DSH gives AlSb (F-43m) a calculated Eg of 1.86 eV. When it is measured, the band gap is 1.63 eV (zincblende).
r²SCAN predicts that Ca3SSe2 (P-3m1) (at 0.5 GPa) has a volume per atom of 25.0 Å3/atom.
HSE gives Al3NPAs (Imm2) (at 7.5 GPa) a calculated lowest direct band-gap energy E_dir of 1.366 eV.
r²SCAN gives K6B2AsP3 (P1) an ε(0) of 8.7.
HSE gives WPO4 (Amm2) a calculated Eg of 0.00 eV.
GGA-PBEsol predicts that BaCu2SiS3Se (P1) has an ε(0) of 11.0.
r²SCAN predicts that ScMgPt2Al (I-4m2) has a lowest zone-center optical phonon frequency (negative if imaginary) of 88.26 1/cm.
SCAN+rVV10 gives BaCdO2 (Pnma) a volume per atom of 16.7 Å3/atom. Measurements on BaCdO2 (Pnma) find a volume of 16.86 Å³/atom (diffraction).
HSE gives Ni5Ag (P4/mmm) (on the lattice of Ni5Cu) a density of states N(E) averaged over approximately EF ± 0.2 eV of 0.406 states/eV per atom, a spin polarisation near the Fermi level of -48.72 % and a maximum local spin moment of 1.015 μB.
GGA-PBEsol gives HfAuIn (F-43m) a lowest zone-center optical phonon frequency (negative if imaginary) of 139.8 1/cm and an optical birefringence (extraordinary minus ordinary) of 0.000.
PBE0 predicts that GaAl4SbAs4 (Imm2) (at 6 GPa) has a calculated lowest direct band-gap energy E_dir of 1.975 eV.
GGA-PBEsol gives YAsS2 (Cm) a ΔHf of -1.29 eV/atom.